We ran LDA on Ge3Sn (P21/m) and found that its theoretical band-gap energy is 0.0 eV.

We ran LDA on chromium diselenide (CrSe<sub>2</sub>) (No. 227) and found that its theoretical band-gap energy is 0.0 eV. When CrSe2 (1H (trigonal prismatic) monolayer, P63/mmc) is measured, the band gap is 0.75 eV (monolayer, film, nanostructure, scanning tunneling spectroscopy).